First-principles data

| compound | space group | system | functional | remark | result | measured |
|---|---|---|---|---|---|---|
| PtAu | P4/mmm | +0.5% equibiaxial strain in (110) | PBEsol | - | ε<sub>⊥</sub> (normal to the (110) plane) -0.804 % | - |
| Nb<sub>2</sub>Si<sub>3</sub>C<sub>5</sub> | R3m | under uniaxial strain of +2% in the [0001] direction | PBEsol | - | electronic DOS in a window of about ±0.2 eV centered on the Fermi energy 0.412 states/eV per atom; total energy per atom referenced to zero strain 4.840 meV/atom; axial stress under uniaxial loading (tensile positive) 6.540 GPa | - |
| klockmannite copper monoselenide | - | under uniaxial strain of +2.4% in the [0001] direction | MS2 | - | electronic DOS in a window of about ±0.4 eV centered on the Fermi energy 0.327 states/eV per atom | - |
| Nb<sub>3</sub>MoO<sub>8</sub> | Cmmm | - | PBEsol | doubtful | formation enthalpy -2.48 eV per atom | - |
| Cr<sub>2</sub>MnB<sub>2</sub> | P4/mbm | - | PBEsol | not the ground state | electronic DOS in a window of about ±0.2 eV centered on the Fermi energy 0.863 states/eV per atom; spin polarisation of the electronic states near the Fermi level 10.01 %; maximum spin magnetic moment on a single atom 0.543 Bohr magnetons | - |
| Ag<sub>3</sub>CdNiSe<sub>4</sub> | P-43m | NSP calculation | PBE | - | V/N 25.3 Å³ per atom | - |
| ScZrRu<sub>3</sub>Ni<sub>3</sub> | P-4m2 | - | vdW-DF-cx | - | electronic DOS in a window of about ±0.2 eV centered on the Fermi energy 0.997 states/eV per atom | - |
| Hf<sub>8</sub>C<sub>5</sub> | R-3m | +2% (0001) biaxial strain, out-of-plane dimension fixed | r2SCAN | - | electronic DOS in a window of about ±0.4 eV centered on the Fermi energy 0.382 states/eV per atom; total energy per atom referenced to zero strain 17.13 meV/atom; mean in-plane stress (negative in compression) 8.703 GPa | - |
| ScSn<sub>3</sub>Si<sub>4</sub> | Pm-3m | - | PBE | without LO-TO splitting | maximum zone-center phonon frequency (no LO-TO splitting) 277 cm-1 | - |
| CoPt<sub>2</sub>Fe | R-3m | - | PET-OMat-S (machine-learned potential) | - | wavenumber of the lowest-lying optical phonon at the Brillouin zone centre (negative if imaginary) 53.95 cm-1 | - |
| Nb<sub>5</sub>N<sub>6</sub> | P6<sub>3</sub>/mcm | - | MACE-MPA-0 (machine-learned potential) | - | V/N 11.3 Å³ per atom | volume 11.02 Å³/atom (diffraction) |
| KLaTi2O6 | I-42m | - | PBE | - | calculated minimum direct energy gap 2.021 eV | - |